{"compound": "Pb₃STe₂", "space_group": "I4/mmm, No. 139", "system": "uniaxial strain ε = +2.4% along [001]", "method": "HSE06@PBE", "calculated smallest valence-to-conduction band gap at the same k-point [eV]": 0.400}
{"compound": "tin scandium hafnium oxide SnSc₂HfO₆", "space_group": "P4/mmm, No. 123", "system": "at 6 GPa", "method": "DFT-PBE", "calculated smallest valence-to-conduction band gap at the same k-point [eV]": 0.748}
{"compound": "scandium gallium aluminum nitride Sc₃Ga₂AlN₆", "space_group": "Cm, No. 8", "system": "+0.8% (100) biaxial strain", "method": "PBEsol0", "calculated smallest valence-to-conduction band gap at the same k-point [eV]": 4.126}
{"compound": "Pb2ZrTiO6", "space_group": "Pmm2", "method": "r2SCAN+rVV10", "calculated smallest valence-to-conduction band gap at the same k-point [eV]": 2.702}
{"compound": "ordered Hf₀.₇₅Zr₀.₂₅S₂", "space_group": "I4̄2m, No. 121", "method": "HSE06@PBE", "calculated smallest valence-to-conduction band gap at the same k-point [eV]": 2.209}
{"compound": "zirconium platinum germanide ZrPtGe", "space_group": "F4̄3m, No. 216", "method": "GW (G₀W₀@PBE)", "calculated smallest valence-to-conduction band gap at the same k-point [eV]": 2.460}
{"compound": "ordered In₀.₈₇₅Ga₀.₁₂₅N", "space_group": "P3m1, No. 156", "method": "hybrid DFT (HSE06)", "calculated smallest valence-to-conduction band gap at the same k-point [eV]": 0.851}
{"compound": "ordered AlP₀.₅As₀.₂₅Sb₀.₂₅", "space_group": "Pmm2, No. 25", "system": "uniaxial strain ε = -1.5% along [001]", "method": "PBE0@PBE", "calculated smallest valence-to-conduction band gap at the same k-point [eV]": 1.970}
{"compound": "lead titanium tin oxide Pb₂TiSnO₆", "space_group": "Pmm2, No. 25", "method": "PBE0", "calculated smallest valence-to-conduction band gap at the same k-point [eV]": 4.130}
{"compound": "ordered In₁.₅Al₀.₅O₃", "space_group": "R3, No. 146", "method": "GW (G₀W₀@PBE)", "calculated smallest valence-to-conduction band gap at the same k-point [eV]": 2.924}
{"compound": "monoclinic HfO2", "space_group": "P21/c", "method": "DFT-PBEsol", "calculated smallest valence-to-conduction band gap at the same k-point [eV]": 4.040, "measured": "smallest direct gap 5.61 eV (monoclinic, powder, 300 K, diffuse reflectance)"}
{"compound": "La₄TeS₃O₄", "space_group": "Cm, No. 8", "method": "hybrid DFT (HSE06)", "calculated smallest valence-to-conduction band gap at the same k-point [eV]": 2.697}
{"compound": "potassium lanthanum hafnium oxide KLaHf₂O₆", "space_group": "I4̄2m, No. 121", "system": "uniaxial strain ε = -1.5% along [001]", "method": "HSE06@PBE", "calculated smallest valence-to-conduction band gap at the same k-point [eV]": 5.939}
{"compound": "W2S3Se", "system": "sheet", "method": "DFT-PBEsol", "calculated smallest valence-to-conduction band gap at the same k-point [eV]": 1.838}
{"compound": "ordered Si₀.₅Ge₀.₅", "space_group": "P3m1, No. 156", "method": "mBJ", "calculated smallest valence-to-conduction band gap at the same k-point [eV]": 1.633}
{"compound": "tungsten molybdenum oxide W₂MoO₉", "space_group": "Cmmm, No. 65", "system": "uniaxially strained by +2.4% along [010], zero transverse strain", "method": "DFT-PBE", "calculated smallest valence-to-conduction band gap at the same k-point [eV]": 0.895}